1. Pd5Sn (C2/m): SOGGA average DOS within approximately ±0.4 eV of the Fermi level 0.808 states/eV per atom
2. Ge2Si5Sn5 (P3m1), Al replacing Si (site 5 of 5), 1 out of 15: r2SCAN average DOS within approximately ±0.4 eV of the Fermi level 0.088 states/eV per atom
3. As2S3Sb4 (C2/m): LDA average DOS within approximately ±0.4 eV of the Fermi level 0.195 states/eV per atom
4. HfLu3N4Sc (Cm): r2SCAN average DOS within approximately ±0.4 eV of the Fermi level 0.333 states/eV per atom, E_mix (ref. Sc4HfN4 and Lu4HfN4, both I4/m) 10.46 meV/atom
5. Al3W (Pmm2), neutral Al vacancy (site 1 of 3), 32 atoms per supercell: rev-vdW-DF2 average DOS within approximately ±0.4 eV of the Fermi level 0.382 states/eV per atom
6. AuPd8Zn2 (C2/m): mBEEF average DOS within approximately ±0.4 eV of the Fermi level 0.775 states/eV per atom
7. NOSc2 (R-3m), Lu replacing Sc, 1 out of 26: r2SCAN+SOC average DOS within approximately ±0.4 eV of the Fermi level 0.258 states/eV per atom
8. Ba2CaAu (P4mm): PBEsol average DOS within approximately ±0.4 eV of the Fermi level 1.025 states/eV per atom
9. LaCo5P3 (Cmcm), Cl substituting for P (6-fold site), 1 in 12: BLYP average DOS within approximately ±0.4 eV of the Fermi level 0.749 states/eV per atom
10. Al3Y2Zn (Fmmm): SOGGA average DOS within approximately ±0.4 eV of the Fermi level 0.514 states/eV per atom
11. Cs4CaF5 (I4/m), neutral F vacancy (next to 2 Ca), 30-atom cell: PBEsol average DOS within approximately ±0.4 eV of the Fermi level 0.221 states/eV per atom
12. Ag10AuPt (Cm): r2SCAN-L average DOS within approximately ±0.4 eV of the Fermi level 0.280 states/eV per atom
13. La4Si3 (I-43d), Ca replacing La, Ca doping level: 3.12%: PBEsol average DOS within approximately ±0.4 eV of the Fermi level 0.700 states/eV per atom
14. HfN6Nb3Ta2 (P-6m2), O replacing N (next to 6 Nb), 1 out of 24: BEEF-vdW average DOS within approximately ±0.4 eV of the Fermi level 0.208 states/eV per atom
15. Ti3Sn (Pm-3m), Hf substituting for Sn, 1 in 8: vdW-DF-C09 average DOS within approximately ±0.4 eV of the Fermi level 1.420 states/eV per atom
16. NiSn2Y6 (P-62m), neutral Y vacancy (14-fold site), 27 atoms per supercell: GAM average DOS within approximately ±0.4 eV of the Fermi level 1.124 states/eV per atom
17. L12 Fe3Ga (Pm-3m): PBEsol average DOS within approximately ±0.4 eV of the Fermi level 0.686 states/eV per atom, electron spin polarization in an energy window around E_F -12.80 %, largest single-site spin moment (m_max) 2.340 μ_B [experiment: Fe3Ga (Fm-3m): ordered moment = 1.7 μB (for Fe)]
18. Sc3PdPt2Sn3 (P-62m): r2SCAN average DOS within approximately ±0.4 eV of the Fermi level 0.342 states/eV per atom
19. Au5SnY6 (Cmmm), neutral Y self-interstitial, 36 atoms per supercell: PBEsol average DOS within approximately ±0.4 eV of the Fermi level 0.718 states/eV per atom
20. ordered HfTa0.5Nb1.5N3 (P3m1), Zr replacing Hf (site 1 of 2), 1 out of 8: BEEF-vdW average DOS within approximately ±0.4 eV of the Fermi level 0.276 states/eV per atom
21. MAX-phase CGaTi2, Pt replacing Ga, 1 out of 8: optB88-vdW average DOS within approximately ±0.4 eV of the Fermi level 0.501 states/eV per atom
22. Al3Cr (I4/mmm), Mo replacing Cr, 1 out of 8: r2SCAN+rVV10 average DOS within approximately ±0.4 eV of the Fermi level 0.289 states/eV per atom, electron spin polarization in an energy window around E_F -11.71 %, total magnetization of the cell 1.11 μ_B, largest single-site spin moment (m_max) 2.938 μ_B
23. HfSi2 (C2/c), Gd replacing Hf, 1 out of 10: HISS average DOS within approximately ±0.4 eV of the Fermi level 0.171 states/eV per atom, electron spin polarization in an energy window around E_F -0.30 %, total magnetization of the cell 7.048 μ_B, largest single-site spin moment (m_max) 7.078 μ_B
24. AgAl2Ni (P4/mmm), neutral Ni-on-Al antisite, 32 atoms per supercell: PBEsol average DOS within approximately ±0.4 eV of the Fermi level 0.337 states/eV per atom
25. AgLa3Mg2 (P4/mmm), Cu replacing Ag, 1 out of 4: r2SCAN+SOC average DOS within approximately ±0.4 eV of the Fermi level 0.991 states/eV per atom
26. CdSSe2Sn2 (I4/mmm): TM average DOS within approximately ±0.4 eV of the Fermi level 0.092 states/eV per atom
27. Al3Hf2Zr2 (P6/mmm), Ta replacing Zr, 1 out of 12: r2SCAN average DOS within approximately ±0.4 eV of the Fermi level 0.516 states/eV per atom
28. Ir7SbSi10 (P1), two widely spaced dopants: HISS (remark: doubtful: the cells may differ in a second way, such as a distortion that only some of them made, so their differences needn't come from the stated change) average DOS within approximately ±0.4 eV of the Fermi level 0.153 states/eV per atom
29. Ca2Se4SrY (P2/m), neutral Ca-on-Se antisite (next to 3 Ca, 2 Sr and 1 Y), 32 atoms per supercell: r2SCAN+D3(BJ) average DOS within approximately ±0.4 eV of the Fermi level 0.390 states/eV per atom
30. NTi4 (Cmmm), neutral Ti vacancy (14-fold site), 30 atoms per supercell: PBEsol average DOS within approximately ±0.4 eV of the Fermi level 0.985 states/eV per atom
31. CsCl-type RuSi (Pm-3m), Rh substituting for Si, 1 in 16: MS-PBEl average DOS within approximately ±0.4 eV of the Fermi level 0.208 states/eV per atom
32. LaPdZn (Pnma): PBEsol average DOS within approximately ±0.4 eV of the Fermi level 0.653 states/eV per atom, G_H 18.35 GPa, E_VRH 51.30 GPa, polycrystalline Poisson's ratio ν (Hill average) 0.398, longitudinal sound velocity v_l (polycrystalline) 3.609 km s⁻¹, polycrystalline shear wave velocity 1.488 km s⁻¹